Within HSE06+D3(BJ), monoclinic BiSbSTeSe (Cm) is found to have a mh* (harmonic average over directions) of 0.095 m_0 and an energy relative to the composition-weighted average of BiSbSTe₂ and BiSbSSe₂ in their C2/m forms of 5.872 meV/atom. Within HSE06 hybrid DFT, Ba4SrN2S2 (C2/m) (remark: doubtful) is found to have a mh* (harmonic average over directions) of 1.535 m_0. NaScSe2 (R3m) was studied in r2SCAN meta-GGA, where its V/N equals 23.4 A^3/atom. tetragonal MnPt₈ (I4/mmm) (under +2.25% shear between [100] and [001]) was studied in vdW-DF-cx, where its density of states N(E) averaged over approximately EF ± 0.2 eV equals 1.234 states/eV per atom, its spin polarisation in the vicinity of the Fermi level equals 26.03 % and its maximum spin magnetic moment on a single atom equals 3.745 Bohr magnetons. As measured, Sr2CaWO6 (P21/c) has a volume of 13.84 Å³/atom (293 K, diffraction). tetragonal double perovskite Sr₂CaWO₆ was studied in MACE-MPA-0 (machine-learned potential), where its V/N equals 14.4 A^3/atom. Measurements on GaAl2N3 (alloy, P63mc) find a band gap of 4.87 eV (film, optical transmittance and reflectance). Within HSE06 hybrid DFT, orthorhombic GaAl₂N₃ (Immm) (uniaxial strain ε = -2.4% along [010]) is found to have a calculated lowest direct bandgap of 4.168 eV. Within DFT (PBEsol), trigonal InGaAl₄Sb₆ (P3m1) is found to have a softest optical mode frequency at q = 0 (negative if unstable) of 26.23 1/cm, a direction-averaged lattice contribution to the thermal conductivity at room temperature of 12.17 W/(m K), a κL perpendicular to c at room temperature of 14.32 W/(m K) and an orientation-averaged phonon thermal conductivity at room temperature for isotopically pure material of 12.31 W/(m K). tetragonal Ca₅Se₄Te (I4/m) was studied in DFT (PBEsol), where its n_avg (long-wavelength limit, mean over directions) equals 2.464 and its signed birefringence (nε − nω) equals -0.001.